{"formula": "Ni6GeSi2", "sg": "P-62m", "xc": "DFT-r2SCAN", "calculated band-gap energy [eV]": 0.0}
{"formula": "ZnAlGaSe3Te", "sg": "P1", "xc": "HSE12", "calculated band-gap energy [eV]": 2.9}
{"formula": "AlB4N5", "sg": "I-4m2", "xc": "GW (G₀W₀@r2SCAN)", "calculated band-gap energy [eV]": 4.8}
{"formula": "TaRh2Ru", "sg": "P4/mmm", "xc": "optB88-vdW", "calculated band-gap energy [eV]": 0.0}
{"formula": "Cs2La2SSe3", "sg": "P3m1", "case": "+0.75% biaxial strain in the (0001) plane", "xc": "WC", "calculated band-gap energy [eV]": 2.2}
{"formula": "TeSe3O", "sg": "P1", "case": "(010) plane strained biaxially by +1%", "xc": "r2SCAN50", "calculated band-gap energy [eV]": 4.5}
{"formula": "cadmium diphosphide", "sg": "Pna21", "case": "(001) plane strained biaxially by +1.2%", "xc": "DFT-HSE06", "calculated band-gap energy [eV]": 2.1, "lab value": "unstrained CdP2 (P43212): band gap 2.02 eV (single crystal, 293 K)"}
{"formula": "Ag2PtCuAl2", "sg": "C2", "case": "in the Ir2PtCuAl2 lattice", "xc": "DFT-r2SCAN", "calculated band-gap energy [eV]": 0.0}
{"formula": "CoNiCuAl2", "sg": "P3m1", "xc": "HISS", "calculated band-gap energy [eV]": 0.0}
{"formula": "ZrTaSn2S8", "sg": "C2/m", "xc": "TM", "calculated band-gap energy [eV]": 0.0}
{"formula": "ordered AlP0.25As0.75", "sg": "P-4m2", "case": "(001) plane strained biaxially by +2%", "xc": "r2SCAN+D3(BJ)", "calculated band-gap energy [eV]": 1.6}
{"formula": "AcTlTe2", "sg": "R-3m", "xc": "WC", "calculated band-gap energy [eV]": 1.3}
{"formula": "BeHg3TeS3", "sg": "R3m", "xc": "evGW0@r2SCAN", "calculated band-gap energy [eV]": 1.2}
{"formula": "ScCu4In", "sg": "F-43m", "case": "ε_[001] = +2.4%, uniaxial", "xc": "DFT-HSE06", "calculated band-gap energy [eV]": 0.0}
{"formula": "tetragonal strontium acetylide", "sg": "I4/mmm", "case": "(110) plane strained biaxially by +2.4%", "xc": "DFT-r2SCAN", "calculated band-gap energy [eV]": 2.1}
{"formula": "WNb", "sg": "P21/m", "xc": "AM05", "calculated band-gap energy [eV]": 0.0}
{"formula": "TaNi5", "sg": "Cmmm", "case": "(001) plane strained biaxially by -0.75%", "xc": "HISS", "calculated band-gap energy [eV]": 0.0}
{"formula": "AlB3P2As2", "sg": "P3m1", "case": "(0001) plane strained biaxially by -2%", "xc": "HSEsol", "calculated band-gap energy [eV]": 0.0}
{"formula": "Cd3FeCu2O6", "sg": "C2/m", "xc": "DFT-HSE06", "calculated band-gap energy [eV]": 0.0}
{"formula": "titanium orthosilicate", "sg": "P2/c", "case": "in the SnSiO4 lattice", "xc": "DFT-r2SCAN", "calculated band-gap energy [eV]": 2.4}
{"formula": "gallium sesquiselenide", "sg": "I41md", "xc": "HISS", "calculated band-gap energy [eV]": 3.2, "lab value": "Ga2Se3 (phase not stated): band gap 1.9 eV"}
{"formula": "LuMoO4Cl", "sg": "P-1", "case": "(001) plane strained biaxially by +1%", "xc": "DSH+SOC", "calculated band-gap energy [eV]": 5.4}
{"formula": "LuCuSSe", "sg": "P3m1", "xc": "rSCAN", "calculated band-gap energy [eV]": 1.5}
{"formula": "CaPtMnSi2", "sg": "I-4m2", "xc": "DFT-HSE06", "calculated band-gap energy [eV]": 0.0}
{"formula": "FeRh2In", "sg": "P4/mmm", "case": "at 3 GPa", "xc": "PBEsol+DMFT", "calculated band-gap energy [eV]": 0.0}
{"formula": "ordered Hf0.5Ti0.5S2", "sg": "P-3m1", "case": "(0001) plane strained biaxially by +1.2%", "xc": "HSE06+D3(BJ)", "calculated band-gap energy [eV]": 1.1}
{"formula": "PtCoCuAl2", "sg": "Cm", "xc": "DFT-HSE06", "calculated band-gap energy [eV]": 0.0}
{"formula": "MoSTe", "sg": "R3m", "case": "-1% biaxial strain in the (0001) plane", "xc": "DFT (LDA)", "calculated band-gap energy [eV]": 0.5}
{"formula": "Ti3ReNi2", "sg": "P4/mmm", "case": "-1.5% uniaxial strain along [100]", "xc": "DFT-HSE06", "calculated band-gap energy [eV]": 0.0}
{"formula": "AuNi2In", "sg": "I-4m2", "xc": "optB88-vdW", "calculated band-gap energy [eV]": 0.0}
{"formula": "MgHfAu2", "sg": "Fm-3m", "case": "in the MgHfPd2 lattice", "xc": "AM05", "calculated band-gap energy [eV]": 0.0}
{"formula": "NaAsSe2", "sg": "R-3m", "xc": "LC-ωPBE", "calculated band-gap energy [eV]": 5.4, "lab value": "NaAsSe2 (Pc): optical gap 1.87 eV (roughly, from a Tauc plot that assumes a direct gap, at room temperature, by diffuse reflectance, on a powder)"}